{"formula": "C16 Zr2Ni", "xc": "r2SCAN meta-GGA", "mean atomic volume [Å3/atom]": 18, "measured": "volume 18.47 Å³/atom (diffraction)"}
{"formula": "orthorhombic BaSrIr4Ge4", "sg": "Cmmm", "xc": "r2SCAN meta-GGA", "mean atomic volume [Å3/atom]": 20}
{"formula": "tetragonal HfSnO4", "sg": "I-4m2", "xc": "r2SCAN meta-GGA", "mean atomic volume [Å3/atom]": 14}
{"formula": "hexagonal Si3Sb4", "sg": "P63/m", "xc": "BEEF-vdW", "mean atomic volume [Å3/atom]": 33}
{"formula": "anti-CdI2-type Ti2O", "sg": "P-3m1", "case": "+2% uniaxial strain along [1-100]", "xc": "HSE06 hybrid DFT", "mean atomic volume [Å3/atom]": 12}
{"formula": "cubic RhAuCu4", "sg": "F-43m", "xc": "HSE06 hybrid DFT", "mean atomic volume [Å3/atom]": 13}
{"formula": "Al2O3", "sg": "Pnma", "xc": "SevenNet-0+D3(BJ) (machine-learned potential)", "remark": "doubtful: the cells may differ in a second way, such as a distortion that only some of them made, so their differences needn't come from the stated change", "mean atomic volume [Å3/atom]": 10, "measured": "Al2O3 (R-3c): volume 8.47 Å³/atom (diffraction)"}
{"formula": "cubic K2ZrWO6", "sg": "Fm-3m", "xc": "r2SCAN meta-GGA", "mean atomic volume [Å3/atom]": 13}
{"formula": "NiAg2Cu3", "sg": "P2/m", "xc": "TM", "remark": "doubtful: the cell isn't fully relaxed", "mean atomic volume [Å3/atom]": 13}
{"formula": "Pt2Mo-type VNi2", "case": "+1% uniaxial strain along [001]", "xc": "DFT (PBEsol)", "mean atomic volume [Å3/atom]": 11, "measured": "unstrained VNi2 (Immm): volume 11.57 Å³/atom (diffraction)"}
{"formula": "β-LiAl", "sg": "Fd-3m", "case": "+1.5% biaxial strain in the (110) plane", "xc": "BLYP", "mean atomic volume [Å3/atom]": 17}
{"formula": "hexagonal BaAuAs", "sg": "P-6m2", "xc": "r2SCAN meta-GGA", "mean atomic volume [Å3/atom]": 28}
{"formula": "tetragonal Ni2AuIn", "sg": "P4/mmm", "xc": "HSE06 hybrid DFT", "mean atomic volume [Å3/atom]": 14}
{"formula": "trigonal TiSb2O6F2", "sg": "P-3", "xc": "SevenNet-l3i5+D3(BJ) (machine-learned potential)", "mean atomic volume [Å3/atom]": 15}
{"formula": "Na2ScSbSe4", "sg": "P2/m", "xc": "DFT (PBEsol)", "mean atomic volume [Å3/atom]": 24}
{"formula": "trigonal Ga2AlAs3", "sg": "P3m1", "case": "+3.6% biaxial strain in the (0001) plane", "xc": "GFN1-xTB (tight binding)", "mean atomic volume [Å3/atom]": 25}
{"formula": "rhombohedral Ti3Mg2", "sg": "R-3m", "case": "-0.8% biaxial strain in the (0001) plane", "xc": "DFT (PBEsol)", "mean atomic volume [Å3/atom]": 18}
{"formula": "trigonal Cd3ZnS3Te", "sg": "P3m1", "case": "+1.5% biaxial strain in the (0001) plane", "xc": "DFT (PBEsol)", "mean atomic volume [Å3/atom]": 26}
{"formula": "PbHg2ZnTe4", "sg": "Pmm2", "xc": "DFT (PBEsol)", "mean atomic volume [Å3/atom]": 35}
{"formula": "orthorhombic HfTi2N", "sg": "Cmmm", "xc": "r2SCAN meta-GGA", "mean atomic volume [Å3/atom]": 15}
{"formula": "ZrIrAuZn", "sg": "I-4m2", "xc": "HSE12s+SOC", "mean atomic volume [Å3/atom]": 16}
{"formula": "ScInPbCl6", "sg": "P312", "xc": "DFT-LDA", "remark": "doubtful: it relaxed to a cell whose proportions differ from the given one's by over 8%", "mean atomic volume [Å3/atom]": 28}
{"formula": "BaPdZn3", "sg": "I4mm", "xc": "r2SCAN meta-GGA", "mean atomic volume [Å3/atom]": 21}
{"formula": "Mo3S3Se2Te", "sg": "Cm", "case": "-0.75% biaxial strain in the (001) plane", "xc": "HSE06+D3(BJ)", "mean atomic volume [Å3/atom]": 18}